Simulation summary

hexagonal close-packed Ru by PET-OMat, Reuss's bound at 300 K, on a structure that the potential relaxed and DFT didn't -> bulk modulus 284 GPa [measured: bulk modulus 320.8 GPa (300 K)]
wurtzite AlN (space group P63mc) by GGA-PBEsol -> bulk modulus 201 GPa [measured: bulk modulus 194 GPa (4-coordinated)]
CdSiP₂ (space group I-42d) by MS2 -> bulk modulus 86 GPa [measured: bulk modulus 97 GPa (chalcopyrite)]
half-Heusler ErPdSb by B3LYP -> bulk modulus 88 GPa
Cr₂AlC MAX phase by HSE06+D3 -> bulk modulus 124 GPa [measured: bulk modulus 138 GPa (sound velocities)]
BaV₆O₁₁ (space group P6₃/mmc) by r²SCAN+U, Reuss's bound at 300 K -> bulk modulus 180 GPa
Ti2AlC MAX phase (space group P63/mmc) by AM05 -> bulk modulus 147 GPa [measured: bulk modulus 144 GPa (MAX phase)]
Ti₃SiC₂ MAX phase, r2SCAN-optimized structure by RPA -> bulk modulus 188 GPa [measured: bulk modulus 190 GPa]
L12 Cu3Au (space group Pm-3m) by optB88-vdW -> bulk modulus 141 GPa [measured: bulk modulus 152 GPa]
orthorhombic perovskite ScAlO₃ by rVV10 -> bulk modulus 207 GPa [measured: bulk modulus 232 GPa (orthorhombic perovskite, 298 K)]
cubic MnV₂O₄ by optB86b-vdW -> bulk modulus 173 GPa
CoSb₃ (space group Im-3) by r²SCAN, Reuss's bound at 300 K -> bulk modulus 89 GPa [measured: bulk modulus 84 GPa (skutterudite)]
spinel Sn₃N₄ (space group Fd-3m) by HSE -> bulk modulus 197 GPa [measured: bulk modulus 149 GPa (γ, spinel, equation of state)]
lillianite Pb₃Bi₂S₆ by optB88-vdW -> bulk modulus 52 GPa
Cs2W3O9(TeO3) (space group P63) by vdW-DF-cx, Reuss's bound, as under hydrostatic pressure -> bulk modulus 47 GPa
hcp Gd by GGA-PBEsol -> bulk modulus 38 GPa [measured: bulk modulus 37.9 GPa (CRC handbook value)]
cubic CdF₂ by GGA-PBE -> bulk modulus 94 GPa [measured: bulk modulus 106 GPa]
CuH (space group P6₃mc) by PBE+D3 -> bulk modulus 126 GPa [measured: bulk modulus 72.5 GPa (298 K, DAC XRD compression)]
sphalerite-type CdTe by PBE+D3 -> bulk modulus 40 GPa [measured: bulk modulus 42.4 GPa]
zinc-blende CdS (space group F-43m) by AM05 -> bulk modulus 58 GPa [measured: CdS (P63mc): bulk modulus 64.3 GPa]
A15 V3Si (space group Pm-3n) by revTPSS -> bulk modulus 213 GPa [measured: bulk modulus 176 GPa (300 K)]
fcc Al by BEEF-vdW -> bulk modulus 83 GPa [measured: bulk modulus 75.9 GPa (single crystal, from literature single-crystal elastic constants)]
cubic FeS₂ by PET-MAD, Reuss's bound at 300 K, on a structure that the potential relaxed and DFT didn't -> bulk modulus 150 GPa [measured: bulk modulus 142.7 GPa (pyrite, 298 K, adiabatic, from single-crystal constants)]
2H-MoSe₂ by r²SCAN, Reuss's bound, as under hydrostatic pressure -> bulk modulus 18 GPa [measured: bulk modulus 45.7 GPa]
rock-salt NaBr (space group Fm-3m) by optB86b-vdW -> bulk modulus 22 GPa [measured: bulk modulus 19.6 GPa (298 K, compressibility)]
PdCrO₂ delafossite by rev-vdW-DF2, Reuss's bound, as under hydrostatic pressure -> bulk modulus 159 GPa
β-LiGaO₂ by B3LYP -> bulk modulus 91 GPa
cubic BaZrO₃ (space group Pm-3m) by PBE+D3 -> bulk modulus 156 GPa
FeAl2O4 (space group Fd-3m) by r²SCAN+D3 (remark: D3 may have made this false) -> bulk modulus 212 GPa [measured: bulk modulus 211 GPa]
gillespite I (BaFeSi₄O₁₀) by HSEsol -> bulk modulus 93 GPa [measured: bulk modulus 62 GPa (gillespite I (tetragonal), single crystal, isothermal, static compression)]
fluorite-type PbF₂ by PBE0 -> bulk modulus 72 GPa [measured: bulk modulus 61.07 GPa (fluorite, single crystal, from stiffness constants)]
chalcopyrite AgGaSe₂ by optB86b-vdW -> bulk modulus 54 GPa [measured: bulk modulus 54.8 GPa (chalcopyrite)]